DFT results

| formula | space group | case | method | result | measured |
|---|---|---|---|---|---|
| trigonal BaAlSiH | P3m1 | - | PBEsol | a 4.308 Å; length of lattice vector c 5.101 Å; theoretical density 3.916 g cm⁻³; average nearest-neighbor distance 2.144 Å | a = 4.309 Å (powder) |
| LuCoSn | Pnma | - | PBE | a 6.799 Å; unit cell dimension b 4.379 Å; length of lattice vector c 7.730 Å | - |
| VW | Cmmm | -2% biaxial strain in the (001) plane | PBEsol | a 3.008 Å; unit cell dimension b 4.317 Å; length of lattice vector c 4.354 Å; theoretical density 13.79 g cm⁻³; average nearest-neighbor distance 2.631 Å; d_min(W–first shell) 2.631 Å | - |
| trigonal W2S3Se | P3m1 | - | rev-vdW-DF2 | a 3.203 Å; length of lattice vector c 12.59 Å; theoretical density 8.057 g cm⁻³; average nearest-neighbor distance 2.439 Å | - |
| hexagonal AlB3N4 | P-6m2 | - | PBE+D3(BJ) | a 2.706 Å; length of lattice vector c 13.03 Å; theoretical density 2.320 g cm⁻³; average nearest-neighbor distance 1.563 Å | - |
| tetragonal Ti2CO2 | I-4m2 | at a pressure of 2 GPa | PBE | a 3.276 Å; length of lattice vector c 12.08 Å; theoretical density 3.579 g cm⁻³; average nearest-neighbor distance 1.882 Å; d_min(O–first shell) 1.842 Å; longest center-to-vertex distance in the O coordination polyhedron 1.842 Å | - |
| Mg2SiGeO6 | R3 | - | LDA | a 4.821 Å; length of lattice vector c 13.49 Å; theoretical density 4.501 g cm⁻³; average nearest-neighbor distance 1.840 Å; d_min(Si–first shell) 1.764 Å; longest center-to-vertex distance in the Si coordination polyhedron 1.835 Å | - |
| orthorhombic AgCdVO4 | Pnma | - | PBE | a 10.02 Å; unit cell dimension b 7.064 Å; length of lattice vector c 5.524 Å; theoretical density 5.696 g cm⁻³; average nearest-neighbor distance 1.897 Å; d_min(O–first shell) 1.708 Å | a = 9.786, b = 6.994, c = 5.439 Å (diffraction, on the paper's own axes) |
| rhombohedral NaAuC2N2 | R-3 | - | r2SCAN | a 6.476 Å; length of lattice vector c 25.57 Å; theoretical density 4.378 g cm⁻³; average nearest-neighbor distance 1.524 Å; d_min(Na–first shell) 2.472 Å; longest center-to-vertex distance in the Na coordination polyhedron 2.575 Å | - |
| WC-type niobium(III) nitride | - | (0001) in-plane biaxial strain of +1% | PBEsol | a 2.963 Å; length of lattice vector c 2.845 Å; theoretical density 8.206 g cm⁻³; average nearest-neighbor distance 2.225 Å; d_min(N–first shell) 2.225 Å; longest center-to-vertex distance in the N coordination polyhedron 2.225 Å | unstrained NbN (NaCl type, Fm-3m): density = 8.4 g/cm³; unstrained NbN (WC type, P-6m2): a = 2.95, c = 2.772 Å (N-deficient, NbN0.80-NbN0.90) |
| rhombohedral Cs4NiAu6Ge2 | R-3m | - | PBE | a 6.796 Å; length of lattice vector c 28.15 Å | - |
| YSc2In2N5 | R3m | +0.8% biaxial strain in the (0001) plane | LDA | a 3.283 Å; length of lattice vector c 39.21 Å; theoretical density 6.512 g cm⁻³; average nearest-neighbor distance 2.284 Å; d_min(In–first shell) 2.304 Å; longest center-to-vertex distance in the In coordination polyhedron 2.327 Å | - |
| tetragonal K2Mn4Zn2O7 | P42/mnm | - | PBE+U | a 11.24 Å; length of lattice vector c 3.460 Å | - |
| monoclinic Fe3P2O10 | C2/m | - | PBE | a 13.63 Å; unit cell dimension b 5.249 Å; length of lattice vector c 5.173 Å; theoretical density 3.720 g cm⁻³; average nearest-neighbor distance 1.655 Å; β angle of the conventional unit cell 110.0 degrees | - |
| monoclinic Nb2CN | C2/m | under uniaxial strain of +1.5% in the [100] direction | r2SCAN | a 13.92 Å; unit cell dimension b 3.141 Å; length of lattice vector c 6.305 Å; theoretical density 7.879 g cm⁻³; average nearest-neighbor distance 2.182 Å; d_min(N–first shell) 2.147 Å | - |
| Li2SbNbO6 | R-3 | +2% uniaxial strain along [11-20] | PBEsol | a 5.168 Å; length of lattice vector c 13.63 Å; theoretical density 5.074 g cm⁻³; average nearest-neighbor distance 1.978 Å; d_min(Nb–first shell) 1.977 Å; longest center-to-vertex distance in the Nb coordination polyhedron 1.989 Å | - |
| orthorhombic Ti3GeO8 | Cmmm | (010) in-plane biaxial strain of -1.2% | PBE | a 6.430 Å; unit cell dimension b 6.546 Å; length of lattice vector c 5.845 Å; theoretical density 4.647 g cm⁻³; average nearest-neighbor distance 1.924 Å; d_min(Ge–first shell) 1.910 Å | - |
| rhombohedral Mg2GdYNi8 | R3m | - | PBE+U | a 4.954 Å; length of lattice vector c 24.21 Å | - |
| monoclinic MoFeAl6 | C2/m | (100) in-plane biaxial strain of -2.4% | PBEsol | a 8.966 Å; unit cell dimension b 3.543 Å; length of lattice vector c 7.605 Å; theoretical density 4.762 g cm⁻³; average nearest-neighbor distance 2.577 Å; d_min(Mo–first shell) 2.677 Å | - |
| Ni2InGaO5 | P63/mmc | - | PBE+U | a 3.355 Å; length of lattice vector c 22.02 Å | - |
| triclinic Mn2FeP12 | P-1 | - | PBE | a 5.097 Å; unit cell dimension b 5.845 Å; length of lattice vector c 16.57 Å | - |
| orthorhombic MnFe2Pt2Co7 | Pmm2 | - | PBE | a 3.673 Å; unit cell dimension b 3.696 Å; length of lattice vector c 10.74 Å; theoretical density 11.04 g cm⁻³; average nearest-neighbor distance 2.513 Å; d_min(Pt–first shell) 2.593 Å | - |
| PbSb2O6-type strontium metaantimonate | - | - | PBE | a 5.353 Å; length of lattice vector c 5.464 Å; theoretical density 5.230 g cm⁻³; average nearest-neighbor distance 2.084 Å; d_min(Sb–first shell) 2.022 Å; longest center-to-vertex distance in the Sb coordination polyhedron 2.022 Å | a = 5.272, c = 5.366 Å (294 K, diffraction) |
| tetragonal LiBeP | P4/nmm | - | PBE | a 3.605 Å; length of lattice vector c 5.994 Å; theoretical density 2.000 g cm⁻³; average nearest-neighbor distance 2.344 Å; d_min(P–first shell) 2.228 Å; longest center-to-vertex distance in the P coordination polyhedron 2.228 Å | a = 3.617, c = 6.032 Å, density = 1.98 g/cm³ (anti-PbFCl type) |
| trigonal CoCu3Al6 | P3m1 | - | PBE | a 4.121 Å; length of lattice vector c 9.920 Å | - |
| trigonal TiSn3S4Se4 | P3m1 | under uniaxial strain of -1% in the [0001] direction | PBE+D3(BJ) | a 3.684 Å; length of lattice vector c 23.37 Å; theoretical density 5.128 g cm⁻³; average nearest-neighbor distance 2.599 Å; d_min(Sn–first shell) 2.582 Å; longest center-to-vertex distance in the Sn coordination polyhedron 2.687 Å | - |
| half-Heusler NiZnSb | - | under uniaxial strain of +1.5% in the [111] direction | PBEsol | a 5.858 Å; theoretical density 8.125 g cm⁻³; average nearest-neighbor distance 2.531 Å; d_min(Ni–first shell) 2.531 Å; longest center-to-vertex distance in the Ni coordination polyhedron 2.555 Å; avg. transverse strain εT -0.500 % | - |
| orthorhombic TlInAsBr | Fmmm | (100) in-plane biaxial strain of -1% | PBEsol | a 7.100 Å; unit cell dimension b 10.72 Å; length of lattice vector c 11.53 Å; theoretical density 7.178 g cm⁻³; average nearest-neighbor distance 2.844 Å; d_min(As–first shell) 2.651 Å | - |
| monoclinic LiCuAg6O4 | C2 | (010) in-plane biaxial strain of -1% | PBE | a 8.461 Å; length of lattice vector c 5.786 Å | - |
| CoNi3Al4 | P4/mmm | at 1.5 GPa | PBEsol | a 2.838 Å; length of lattice vector c 11.43 Å; theoretical density 6.183 g cm⁻³; average nearest-neighbor distance 2.460 Å; d_min(Al–first shell) 2.450 Å; longest center-to-vertex distance in the Al coordination polyhedron 2.475 Å | - |
| monoclinic TiSiGe | C2/m | - | PBEsol | a 13.74 Å; unit cell dimension b 3.582 Å; length of lattice vector c 7.239 Å; theoretical density 5.542 g cm⁻³; average nearest-neighbor distance 2.514 Å; β angle of the conventional unit cell 90.01 degrees | - |
| rhombohedral lanthanum aluminium oxide | - | under uniaxial strain of +1% in the [0001] direction | PBEsol | a 5.342 Å; length of lattice vector c 13.18 Å; theoretical density 6.543 g cm⁻³; average nearest-neighbor distance 2.018 Å; d_min(La–first shell) 2.480 Å; longest center-to-vertex distance in the La coordination polyhedron 2.862 Å | unstrained LaAlO3 (pseudocubic, R-3c): a = 3.792 Å (298 K, pseudocubic cell); unstrained LaAlO3 (rhombohedral perovskite, R-3c): density = 6.51 g/cm³ |